DFT results

According to HSE, KCr3O8 in C2/m has a largest atom-resolved magnetic moment of 2.37 μB, a saturation magnetic polarisation Js of 0.00 T and a lowest energy among non-FM spin configurations, referenced to FM of -7 meV per magnetic atom.
At the r2SCAN+U level, RbNa2FeO3 in Pnma shows a largest atom-resolved magnetic moment of 3.65 μB, a saturation magnetic polarisation Js of 0.00 T and a lowest energy among non-FM spin configurations, referenced to FM of -163 meV per magnetic atom.
At the r²SCAN level, spinel Ni2CoO4 in Fd-3m shows a largest atom-resolved magnetic moment of 2.69 μB, a saturation magnetic polarisation Js of 0.17 T, an unsigned degree of spin polarisation at EF of 100 % and a lowest energy among non-FM spin configurations, referenced to FM of -236 meV per magnetic atom.
According to r²SCAN, Sr5Cr3F19 in P1 (remark: the magnetic order is undecided) has a largest atom-resolved magnetic moment of 2.38 μB, a saturation magnetic polarisation Js of 0.28 T and a lowest energy among non-FM spin configurations, referenced to FM of 0.0 meV per magnetic atom.
According to r²SCAN, Y3N2 in R-3m (remark: the magnetic order is undecided) has a largest atom-resolved magnetic moment of 0.10 μB, a saturation magnetic polarisation Js of 0.02 T and a lowest energy among non-FM spin configurations, referenced to FM of 2 meV per magnetic atom.
According to r²SCAN, triclinic CuWO4 in P-1 has a largest atom-resolved magnetic moment of 0.68 μB, a saturation magnetic polarisation Js of 0.00 T and a lowest energy among non-FM spin configurations, referenced to FM of -15 meV per magnetic atom. Experimentally, it has an ordered moment of 0.67 μB (for Cu).
According to r²SCAN, Ti3NbAl2 in P-3m1 (remark: the magnetic order is undecided) has a largest atom-resolved magnetic moment of 0.08 μB, a saturation magnetic polarisation Js of 0.01 T, an unsigned degree of spin polarisation at EF of 9 % and a lowest energy among non-FM spin configurations, referenced to FM of 0.0 meV per magnetic atom.
At the r²SCAN level, FeCoB in Fmmm shows a largest atom-resolved magnetic moment of 2.40 μB, an unsigned degree of spin polarisation at EF of 59 % and a lowest energy among non-FM spin configurations, referenced to FM of 102 meV per magnetic atom.
At the r²SCAN level, V12FeSi3 in Pmmm (remark: the magnetic order is undecided) shows a largest atom-resolved magnetic moment of 1.49 μB, a saturation magnetic polarisation Js of 0.02 T, an unsigned degree of spin polarisation at EF of 11 % and a lowest energy among non-FM spin configurations, referenced to FM of 4 meV per magnetic atom.
According to r2SCAN+U+rVV10, GdCuO2 in R-3m has a largest atom-resolved magnetic moment of 6.85 μB, a saturation magnetic polarisation Js of 0.00 T and a lowest energy among non-FM spin configurations, referenced to FM of -5 meV per magnetic atom.
According to r2SCAN+U, Fe2P2O7 in P-1 has a largest atom-resolved magnetic moment of 3.42 μB, a saturation magnetic polarisation Js of 0.00 T and a lowest energy among non-FM spin configurations, referenced to FM of -3 meV per magnetic atom.
According to r²SCAN, BaGdCuTe3 in Cmcm (remark: the magnetic order is undecided) has a largest atom-resolved magnetic moment of 7.02 μB, a saturation magnetic polarisation Js of 0.00 T and a lowest energy among non-FM spin configurations, referenced to FM of -1 meV per magnetic atom.
According to r²SCAN, CrOs3 in Pm-3m has a largest atom-resolved magnetic moment of 1.95 μB, a saturation magnetic polarisation Js of 0.00 T, an unsigned degree of spin polarisation at EF of 0.00 % and a lowest energy among non-FM spin configurations, referenced to FM of -34.9 meV per magnetic atom.
At the r²SCAN level, Fe5Ir3 in Cmmm shows a largest atom-resolved magnetic moment of 3.28 μB, a saturation magnetic polarisation Js of 2.04 T, an unsigned degree of spin polarisation at EF of 37 % and a lowest energy among non-FM spin configurations, referenced to FM of 115.4 meV per magnetic atom.
At the r²SCAN level, 2H-BaCoO3 (remark: the magnetic order is undecided) shows a largest atom-resolved magnetic moment of 0.77 μB, a saturation magnetic polarisation Js of 0.18 T, an unsigned degree of spin polarisation at EF of 100 % and a lowest energy among non-FM spin configurations, referenced to FM of 2 meV per magnetic atom. In experiments on it, the ordered moment is 0.53 μB (hexagonal, chains of face-sharing CoO6 octahedra, for Co, neutron powder diffraction).
According to r2SCAN+U+rVV10, Cu7V6O19 in P-1 has a largest atom-resolved magnetic moment of 0.66 μB, a saturation magnetic polarisation Js of 0.00 T and a lowest energy among non-FM spin configurations, referenced to FM of -5 meV per magnetic atom.
At the r2SCAN+U+rVV10 level, CuTiF6 in P-1 shows a largest atom-resolved magnetic moment of 0.80 μB, a saturation magnetic polarisation Js of 0.00 T and a lowest energy among non-FM spin configurations, referenced to FM of -2 meV per magnetic atom.
At the HSE level, LiNiMnO4 in Imma shows a largest atom-resolved magnetic moment of 2.62 μB, a saturation magnetic polarisation Js of 0.71 T and a lowest energy among non-FM spin configurations, referenced to FM of 3.5 meV per magnetic atom.
At the r²SCAN level, gamma-LiFeO2 in I41/amd shows a largest atom-resolved magnetic moment of 3.84 μB, a saturation magnetic polarisation Js of 0.00 T and a lowest energy among non-FM spin configurations, referenced to FM of -234 meV per magnetic atom. Measurements on it find an ordered moment of 4.5 μB (tetragonal, for Fe, 77 K).
According to r2SCAN+U, Cu3(AsO4)2 in P-1 has a largest atom-resolved magnetic moment of 0.74 μB, a saturation magnetic polarisation Js of 0.00 T and a lowest energy among non-FM spin configurations, referenced to FM of -13 meV per magnetic atom.
At the r²SCAN level, MnNi5 in Cmmm shows a largest atom-resolved magnetic moment of 3.54 μB, a saturation magnetic polarisation Js of 1.24 T, an unsigned degree of spin polarisation at EF of 49 % and a lowest energy among non-FM spin configurations, referenced to FM of 54 meV per magnetic atom.
According to r²SCAN, LuMnSn2 in C2/m has a largest atom-resolved magnetic moment of 3.86 μB, a saturation magnetic polarisation Js of 0.00 T, an unsigned degree of spin polarisation at EF of 0.00 % and a lowest energy among non-FM spin configurations, referenced to FM of -107 meV per magnetic atom.
At the r²SCAN level, Mn2Ge in P6_3/mmc shows a largest atom-resolved magnetic moment of 3.84 μB, a saturation magnetic polarisation Js of 0.00 T, an unsigned degree of spin polarisation at EF of 0.00 % and a lowest energy among non-FM spin configurations, referenced to FM of -43 meV per magnetic atom.
At the r²SCAN level, TaNi in R-3m (remark: the magnetic order is undecided) shows a largest atom-resolved magnetic moment of 0.54 μB, a saturation magnetic polarisation Js of 0.11 T, an unsigned degree of spin polarisation at EF of 3 % and a lowest energy among non-FM spin configurations, referenced to FM of 0.0 meV per magnetic atom.